Crystal & Symmetry & System & Theory & Result & expt. \\
\hline
Nb$_3$CS$_2$ & P$\bar{3}$m1, trigonal & - & PBEsol & ρ 7.019 g/cc; mean NN distance 2.377 Å; lattice parameter a 3.135 Å; lattice constant c 19.73 Å; ⟨d⟩ from the S site to its 6 NNs 2.586 Å & - \\
hcp Al & - & under biaxial strain of +0.5% in the (0001) plane & rVV10 & electronic DOS in a window of about ±0.2 eV centered on the Fermi energy 0.425 states/eV per atom; average v$_F$ 14.75 10⁵ m/s; energy relative to the unstrained structure 0.465 meV/atom; mean in-plane stress (negative in compression) 0.870 GPa & - \\
ScTaP$_2$ & P$\bar{3}$m1, trigonal & - & PBEsol & E$_{form}$ -1.13 eV/atom & - \\
TlInS2-II & R-3m & +6.75% shear strain between [0001] and [11-20] & r²SCAN & calculated band gap 0.68 eV & unstrained TlInS2 (layered, C2/c): band gap 2.28 eV (fundamental absorption edge) \\